DFT-PBE run on MnP-type ZrTe finished: DOS near E_F (about ±0.2 eV) = 0.409 states/eV per atom
revTPSS run on AgLi3H8N4 in I-4 finished: calculated minimum direct band gap = 2.235 eV
DFT (LDA) run on Ti2SeS in Pmm2, under biaxial strain of +3.6% in the (010) plane, other dimensions fixed finished: mean nearest-neighbour distance = 2.529 Å, min. S–1NN distance = 2.508 Å, longest S bond length in the first coordination shell = 2.517 Å
DFT-r2SCAN run on ZrSe3, ultrathin sheet, both in-plane lattice constants changed by -0.8% finished: ionisation energy = 5.4 eV
DFT-PBEsol run on BeHg3S3Te in Pmm2 finished: cell volume per atom = 20 Å³ per atom
WC run on GeTiO3 in Pm-3m finished: calculated E_gap = 1.9 eV
B3PW91 run on SiGe in Pmna, +1.5% [100]/[010] shear strain finished: calculated E_gap = 1.4 eV; vs experimental value: Si0.5Ge0.5 (alloy, amorphous): optical gap = 1.43 eV (film, hydrogenated a-Si,Ge:H, about 50 at.% Ge, magnetron sputtered, Tauc plot)
DFT-PBE run on SnGe5Se2Te4 in Cm finished: min. Sn–1NN distance = 2.839 Å, longest Sn bond length in the first coordination shell = 3.340 Å
PBE+U run on Cs3Cu2FeF9 in P4/mmm finished: largest single-site spin moment (m_max) = 4.350 μB
DFT-PBE run on SrCaRu2O6 in P4/mmm, pressure: 12 GPa (remark: doubtful) finished: DOS near E_F (about ±0.2 eV) = 0.461 states/eV per atom, largest single-site spin moment (m_max) = 1.124 μB
WC run on ZnGeN2 in R3m, under biaxial strain of +1.6% in the (0001) plane, other dimensions fixed finished: calculated E_gap = 0.0 eV; vs experimental value: unstrained ZnGeN2 (Pna21): band gap = 3.4 eV (direct)
MS2 run on WS2 in P63/mmc, +1.2% (0001) biaxial strain finished: calculated E_gap = 1.0 eV; vs experimental value: unstrained WS2 (layer-type, P63/mmc): band gap = 1.35 eV
DFT-PBEsol run on Ba2GaTaO6 in Fm-3m finished: calculated E_gap = 3.9 eV
PET-OMat-S (machine-learned potential) run on Li2H2PCl in Pm finished: cell volume per atom = 15 Å³ per atom
PBEsol+U run on BVO4 in Cmmm finished: calculated E_gap = 0.2 eV
rigid-ion Morse (force field) run on Ge3SiO8 in Cmmm, +1.5% (001) biaxial strain finished: cell volume per atom = 9 Å³ per atom
DFT-r2SCAN run on SiGa in P63/mmc finished: DOS near E_F (about ±0.2 eV) = 0.392 states/eV per atom, mean Fermi velocity ⟨v_F⟩ = 12.74 10⁵ m/s
DFT-PBEsol run on La2ScAlO6 in P-6m2 finished: harmonic average of the effective mass of holes over crystal directions = 2.237 mₑ
rev-vdW-DF2 run on Ge2STe in Cm, +1.2% strain applied along the [100] axis finished: CBM effective mass = 0.18 mₑ
B3PW91 run on 3C-SiC in F-43m finished: calculated minimum direct band gap = 6.368 eV; vs experimental value: smallest direct gap = 6.0 eV (3C, 298 K)
DFT-PBE run on Mg3CdZn2O6 in P3m1, +0.5% uniaxial strain along [11-20] finished: CBM effective mass = 0.28 mₑ
MACE-MPA-0 (machine-learned potential) run on LaSc2BO6 in R32 (remark: without LO-TO splitting) finished: highest Γ-point phonon frequency = 991 cm^-1
DFT (LDA) run on Pb3Ge2Si in P3m1, pressure: 1.5 GPa finished: DOS near E_F (about ±0.2 eV) = 0.076 states/eV per atom
SevenNet-0 (machine-learned potential) run on ZrTiSe4 in P-4m2 finished: cell volume per atom = 23 Å³ per atom; vs experimental value: ZrTiSe4 (P2/m): volume = 23.13 Å³/atom (diffraction)
DFT-PBE run on Ni3Si in Pm-3m, +1.2% biaxial strain in the (111) plane finished: frequency of the lowest Γ-point optical mode (negative values denote imaginary frequencies) = 172.0 cm^-1
DFT-PBE run on LuGa2AlO6 in R3 finished: cell volume per atom = 11 Å³ per atom
DFT-PBE run on LiIrIn2 in Fm-3m finished: cell volume per atom = 17 Å³ per atom; vs experimental value: volume = 16.88 Å³/atom (diffraction)
DFT-PBEsol run on Cs4SnS4 in P-43m, +1.2% (001) biaxial strain finished: frequency of the lowest Γ-point optical mode (negative values denote imaginary frequencies) = 25.51 cm^-1, mean electronic dielectric constant ε_∞ = 3.819, long-wavelength index of refraction (isotropic average) = 1.954, n_e − n_o = 0.015
DFT-PBE run on Ti4PtSi3 in Pm, -3% strain applied along the [001] axis finished: longest Pt bond length in the first coordination shell = 2.792 Å, average transverse strain = 1.042 %
PET-OMAD-S (machine-learned potential) run on Au6GaSb in Pmm2 (remark: doubtful: it relaxed to a cell whose proportions differ from the given one's by over 8%) finished: ΔE_f = 0.0 eV/atom
DFT-PBE run on Fe3Rh3AsP2 in Pm, +1.5% strain applied along the [010] axis finished: longest As bond length in the first coordination shell = 2.574 Å, average transverse strain = -0.684 %
DFT-HSE06 run on BaSrTi2O6 in P4/mmm finished: calculated minimum direct band gap = 3.316 eV; vs experimental value: BaSrTi2O6 (alloy, Pm-3m): smallest direct gap = 3.96 eV (film, optical transmittance)